Q: What does HSEsol give for tetragonal NbRbBr8 in I-4m2?
A: The mean atomic volume is 48.3 Å³/atom.

Q: What does r2SCAN meta-GGA give for orthorhombic SrB4O7 in Pmn21?
A: The mean atomic volume is 8.4 Å³/atom.
Experiment gives it a volume of 8.37 Å³/atom (diffraction).

Q: What does r²SCAN+U give for tetragonal MnO3 in P4/mmm?
A: The mean atomic volume is 12.4 Å³/atom.

Q: What does r²SCAN+U give for RbFe2OF5 in Imma?
A: The mean atomic volume is 15.6 Å³/atom.

Task: estimate the r2SCAN meta-GGA result for orthorhombic ZrSiSb in Pnma.
Answer: mean atomic volume 20.6 Å³/atom

Q: What does r²SCAN+rVV10 give for triclinic Tl4TeO5 in P-1?
A: The mean atomic volume is 18.1 Å³/atom.

Q: What does r2SCAN meta-GGA give for orthorhombic GaZnPt in Pnma?
A: The mean atomic volume is 15.2 Å³/atom.

Task: estimate the r²SCAN+rVV10 result for rhombohedral CuLa2CsSe4 in R3m (without spin polarization).
Answer: mean atomic volume 30.4 Å³/atom
In the lab, CuLa2CsSe4 (Cmcm) shows a volume of 29.83 Å³/atom (diffraction).

Q: What does r²SCAN+rVV10 give for trigonal MnRb4SeCl4 in P3m1?
A: The mean atomic volume is 32.3 Å³/atom.

Q: What does PBE0 give for tetragonal Pb2CsF5 in I-4m2?
A: The mean atomic volume is 22.2 Å³/atom.

Q: What does r²SCAN0 give for tetragonal AlK3F6 in I4/m?
A: The mean atomic volume is 15.2 Å³/atom.

Q: What does r²SCAN+U give for orthorhombic AlCoBO4 in Imma?
A: The mean atomic volume is 8.0 Å³/atom.

Q: What does HSE06 hybrid DFT give for rhombohedral HfBaSb2 in R-3m?
A: The mean atomic volume is 32.1 Å³/atom.

Q: What does r²SCAN+rVV10 give for NbReO6 in P4mm?
A: The mean atomic volume is 14.2 Å³/atom.

Task: estimate the r²SCAN+rVV10 result for monoclinic HAsO3 in Cm.
Answer: mean atomic volume 9.5 Å³/atom

Task: estimate the r2SCAN meta-GGA result for cubic RuAlSr2O6 in Fm-3m.
Answer: mean atomic volume 11.4 Å³/atom

Task: estimate the r2SCAN meta-GGA result for BaYCuCoO5 in P4/nmm.
Answer: mean atomic volume 12.5 Å³/atom

Task: estimate the vdW-DF-cx result for SrCaSeS in P4mm.
Answer: mean atomic volume 26.3 Å³/atom

Task: estimate the r2SCAN meta-GGA result for orthorhombic Mn3K2S4 in Ibam.
Answer: mean atomic volume 23.4 Å³/atom

Q: What does r²SCAN+D4 give for triclinic HfMoO7Te in P-1?
A: The mean atomic volume is 16.8 Å³/atom.

Task: estimate the r²SCAN+U result for VF2 in P-3m1.
Answer: mean atomic volume 12.8 Å³/atom
Measurements on VF2 (P42/mnm) find a volume of 12.44 Å³/atom (diffraction).

Task: estimate the GGA-PBE result for α-RuP4 in P21/c.
Answer: mean atomic volume 15.7 Å³/atom
As measured, RuP4 (P-1) has a volume of 15.44 Å³/atom (diffraction).

Q: What does GGA-PBE give for NaAlSn5 in P1?
A: The mean atomic volume is 33.0 Å³/atom.

Task: estimate the r²SCAN+rVV10 result for monoclinic CrRb2P2 in C2/m.
Answer: mean atomic volume 29.1 Å³/atom

Task: estimate the GGA-PBE result for Rb3GeTe3 in C2/m.
Answer: mean atomic volume 43.6 Å³/atom

Task: estimate the r²SCAN+rVV10 result for 1T-TaTe2 in P-3m1.
Answer: mean atomic volume 27.3 Å³/atom
Experimentally, TaTe2 (C2/m) has a volume of 26.32 Å³/atom (diffraction).

Task: estimate the r2SCAN meta-GGA result for tetragonal Zn2Be2Co in I4/mmm.
Answer: mean atomic volume 10.6 Å³/atom

Q: What does HSE06 hybrid DFT give for ZnSO4 in I-4?
A: The mean atomic volume is 15.8 Å³/atom.
As measured, ZnSO4 (Pnma) has a volume of 11.55 Å³/atom (diffraction).

Task: estimate the r²SCAN+U+rVV10 result for orthorhombic CrTl3Cl5 in Cmcm.
Answer: mean atomic volume 26.5 Å³/atom

Task: estimate the r²SCAN+U result for delafossite PtCoO2.
Answer: mean atomic volume 10.3 Å³/atom

Task: estimate the GGA-PBE result for Na4AuTlSn3 in Cc.
Answer: mean atomic volume 30.0 Å³/atom

Task: estimate the r2SCAN meta-GGA result for fluorite CdF2 in Fm-3m.
Answer: mean atomic volume 13.0 Å³/atom
In experiments on it, the volume is 13.03 Å³/atom (diffraction).